We ran HSEsol on AlMoNbW (space group P4mm) and found that its atomic volume is 15.8 Å3/atom. We ran r2SCAN+D3(BJ)-ATM on ordered ZnTe0.25Se0.75 (space group P-43m) and found that its atomic volume is 23.8 Å3/atom. When SnNi3N (space group Pm-3m) (-1.5% biaxial strain in the (111) plane) is calculated with HISS, the atomic volume is 11.3 Å3/atom. We ran HISS on antiperovskite Sc3InN (space group Pm-3m) (-3% uniaxial strain along [111]) and found that its atomic volume is 17.2 Å3/atom. In experiments on unstrained Sc3InN (Pm-3m), the volume is 17.60 Å³/atom (diffraction). When Zn2HfO4 (space group Fd-3m) is calculated with r2SCAN meta-GGA, the atomic volume is 11.6 Å3/atom. We ran DFT (PBEsol) on AgAu2InSb2 (space group P-4m2) and found that its atomic volume is 23.3 Å3/atom. When ordered GeS0.5Te1.5 (space group Cm) (+1.6% biaxial strain in the (001) plane) is calculated with HSE06+D3(BJ) (remark: doubtful: a label or description may not fit the structure that was computed), the atomic volume is 31.5 Å3/atom. When PbSbNO2 (space group Ima2) is calculated with HSE06 hybrid DFT, the atomic volume is 13.3 Å3/atom. When IrKSe2 (space group P-3m1) is calculated with DFT (PBEsol), the atomic volume is 22.7 Å3/atom. When Sn3CoHf2 (space group Cmmm) is calculated with DFT (PBEsol), the atomic volume is 22.5 Å3/atom. We ran OFR2 on Pt5W (space group P-62m) (at 4.5 GPa) and found that its atomic volume is 14.9 Å3/atom. When PbSi4C2Ge3 (space group Imm2) is calculated with MACE-MPA-0 (machine-learned potential), the atomic volume is 18.2 Å3/atom.